First-principles data

Mg2W3Si4 (P21/c) was studied in r²SCAN, where its net moment equals 0.00 μB/atom.

Within r²SCAN, Cu6Sn (P3) is found to have a volume of 14.7 Å³/atom.

TiP-type HfAs (P63/mmc) was studied in r²SCAN, where its net moment equals 0.00 μB/atom.

RaOs2O6 (P212121) was studied in HSE, where its theoretical least direct gap equals 1.90 eV.

CoCrZrO5 (P4/nmm) was studied in r²SCAN+U, where its net moment equals 0.00 μB/atom.

Zn3Mn5O8 (P63mc) was studied in r²SCAN+U, where its energy of formation equals -1.86 eV/atom.

NaMn3CrSe5 (Ama2) was studied in HSE, where its energy of formation equals -1.00 eV/atom.

Within r²SCAN+rVV10, Ag2ZnPtS4 (C2/m) is found to have a volume of 18.4 Å³/atom.

MgMnN2 (I-42d) was studied in r²SCAN, where its volume equals 11.5 Å³/atom.

ReRu2OsIr4 (Amm2) was studied in r²SCAN, where its net moment equals 0.00 μB/atom.

Within r²SCAN+U+rVV10, CoSnNbO6 (P321) is found to have a volume of 10.6 Å³/atom.

Measurements on PbCl2 (Pnma) find a volume of 25.91 Å³/atom (diffraction). Within r²SCAN, PbCl2 (Fm-3m) is found to have a volume of 28.6 Å³/atom.